Calculated properties

Within MACE-MPA-0 (machine-learned potential), a neutral missing oxygen atom (site 3 of 5) in monoclinic Lu2AlNbO7 (Cm) (33-atom supercell, referenced to the pure elements) is found to have a formation enthalpy of 5.6 eV.

Within PET-MAD-S 1.6 (machine-learned potential), rhombohedral Ti6GaN (R-3) is found to have a shear modulus (VRH average) of 44.16 GPa, a Hill-averaged Young's modulus of 118.2 GPa, a C11 of 201.7 GPa, a C12 of 97.06 GPa, a C13 of 69.60 GPa and a C33 of 219.7 GPa.

Within MACE-MPA-0 (machine-learned potential), FeTaNbO6 (Cm) is found to have a bulk elastic modulus of 105 GPa.

Neutral interstitial oxygen in tetragonal Ba2TiRuO6 (I4/mmm) (calculated in a cell of 30 atoms) was studied in PBEsol+DMFT, where its largest screened d-shell local moment in the paramagnetic phase equals 1.660 Bohr magnetons and its maximum short-time (τ = 0) d-shell moment equals 2.041 Bohr magnetons.

The (010) surface of In4AlN5 (Cm) (6.9 Å film) was studied in DFT-PBEsol, where its conduction band minimum below the vacuum level equals 4.6 eV.

A neutral missing indium atom (site 2 of 2) in tetragonal In3BiTe4 (I4/mmm) (calculated in a cell of 32 atoms) was studied in DFT-r2SCAN, where its average outward breathing displacement of the defect's nearest neighbours equals 0.082 Å and its largest displacement of a host atom equals 0.127 Å.

Sulfur on the oxygen site (site 2 of 3) in tetragonal Sr2SnO4 (strontium orthostannate) (P4_2/ncm) (1-in-16 replacement) was studied in DFT-r2SCAN, where its theoretical widest DOS gap near the Fermi level E_F equals 2.791 eV and its theoretical energy gap between occupied and unoccupied states equals 2.791 eV. Experiment gives undoped Sr2SnO4 (Cmce) an optical gap of 4.6 eV (roughly, at an unstated temperature, by optical absorption).

Within DFT-HSE06, trigonal GaBPSb (P3m1) is found to have a theoretical widest DOS gap near the Fermi level E_F of 1.278 eV and a theoretical energy gap between occupied and unoccupied states of 1.278 eV.

The (010) surface of TiWNi2Si2 (P21/m) (3.6 Å film) was studied in DFT (LDA), where its theoretical energy gap equals 0.0 eV.

Hf substituting for W in VWCr2 (P4/mmm) (1 in 8) was studied in PET-OMat-S (machine-learned potential), where its energy of substitution equals 0.9 eV.

Within r²SCANh, orthorhombic SrY2O4 (strontium yttrium oxide) (Cmcm) is found to have a theoretical widest DOS gap near the Fermi level E_F of 4.522 eV and a theoretical energy gap between occupied and unoccupied states of 4.522 eV. As measured, SrY2O4 (Pnma) has a band gap of 6.1 eV (vacuum-ultraviolet reflectance).

A (001) slab of monoclinic Ti2Cr2C3 (C2/m) (4.8 Å thick film) was studied in mBEEF (remark: doubtful: the cells may be in different spin or electronic states, so their differences needn't come from the stated change), where its N(E) within ~0.2 eV of E_F equals 0.536 states/eV per atom.

A (010) slab of monoclinic Zr2Ta3Si4 (P2_1/c) (3.4 Å thick film) was studied in r²SCAN+SOC, where its work function φ equals 4.0 eV.

A (100) slab of orthorhombic Cu2O (cuprous oxide) (Cmcm) (3.7 Å thick film) was studied in HSE12s (remark: doubtful: it includes the strain energy of another functional's geometry), where its γ_surf equals 0.6 J m⁻².

Antimony on the phosphorus site in rhombohedral Rb2K2HgP2 (R-3m) (1-in-8 replacement) was studied in SevenNet-0+D3(BJ) (machine-learned potential), where its energy of substitution equals -0.1 eV.

h-iron(II,III) oxide (Cmcm) was studied in DFT-PBEsol (remark: not the ground state), where its N(E) within ~0.4 eV of E_F equals 0.936 states/eV per atom, its spin polarization P close to the Fermi level equals -52.90 % and its maximum local spin moment equals 3.477 Bohr magnetons. When Fe3O4 (Fd-3m) is measured, the ordered moment is 3.82 μB (for Fe, A site, polarized neutron diffraction).

Within r²SCAN+SOC, CaScPt2Al (I-4m2) is found to have a N(E) within ~0.2 eV of E_F of 0.473 states/eV per atom.

Within DFT-r2SCAN, the neutral oxygen interstitial in tetragonal Y5InGa2 (I4/mcm) (calculated in a cell of 32 atoms) is found to have a N(E) within ~0.4 eV of E_F of 0.730 states/eV per atom.

Within MS-PBEl, cubic Cu4Cd3SnBi4 (P-43m) is found to have a V/N of 23 Å³/atom.

A (001) slab of epsilon-dititanium nitride (P4_2/mnm) (4.5 Å thick film) was studied in BLYP (remark: doubtful: it includes the strain energy of another functional's geometry), where its γ_surf equals 2.3 J m⁻².

tetragonal Cr2C (dichromium carbide) (I4/mcm) was studied in r²SCAN-L, where its N(E) within ~0.4 eV of E_F equals 0.887 states/eV per atom.

A neutral In vacancy (site 3 of 5) in a sheet of In5GaTeSe5 (36-atom cell) was studied in DFT-HSE06 (remark: doubtful), where its work function φ equals 6.0 eV.

A neutral copper antisite on the silicon site (4-fold site) in tetragonal Ca2Cu4ZnSi3 (P-4m2) (30-atom supercell, referenced to the pure elements) was studied in PET-OMAD-S (machine-learned potential), where its formation enthalpy equals 1.1 eV.

Within DFT-HSE06, aluminum on the zinc site in hexagonal Ti2ZnN (P6_3/mmc) (1-in-8 replacement) is found to have an energy of substitution of -0.7 eV.

Within DFT-PBEsol, a neutral Ta vacancy (14-fold site) in Ta3W4 (I4/mmm) (35-atom cell, Ta-rich) is found to have a formation enthalpy of 4.4 eV.

Within DFT-HSE06, a neutral missing selenium atom (site 2 of 3) in triclinic Pb7S3Se3Te (P1) (28-atom supercell, referenced to the pure elements) is found to have a formation enthalpy of 2.4 eV.

Within DFT-HSE06, tetragonal TiTaMo2 (P4mm) (remark: doubtful: it includes the strain energy of another functional's geometry) is found to have a formation energy of -0.1 eV/atom.

Within DFT-HSE06, zirconium on the titanium site (13-fold site) in tetragonal Ti4In2C (I4_1/amd) (1-in-16 replacement) is found to have a N(E) within ~0.4 eV of E_F of 0.547 states/eV per atom.

Within GAM, silver on the copper site in hexagonal La5CuBi3 (P6_3/mcm) (1-in-4 replacement) (remark: doubtful: it includes the strain energy of another functional's geometry) is found to have an energy of substitution of -0.1 eV.

Within AM05, orthorhombic Zr3AlN (Cmcm) (remark: doubtful: it includes the strain energy of another functional's geometry) is found to have a formation energy of -1.0 eV/atom.

monoclinic ordered In0.2Al0.8As0.6Sb0.4 (C2) was studied in DFT-PBEsol, where its bulk elastic modulus equals 61 GPa.

Within DFT-HSE06, a (110) slab of cubic Sc2RuCo (Fm-3m) (4.4 Å thick film) (remark: doubtful: it includes the strain energy of another functional's geometry) is found to have a γ_surf of 1.5 J m⁻².